DFT results

Calculations on gupeiite (triiron silicide) with LDA yield a mean density of states in a window of roughly ±0.4 eV centred on E_F of 1.023 states/eV per atom, a spin polarization near E_F of 28.53 % and a maximum spin magnetic moment on a single atom of 2.350 μ_B. Experimentally, Fe3Si (Fm-3m) has an ordered moment of 1.35 μB (DO3 ordered, for Fe, polarized neutron diffraction).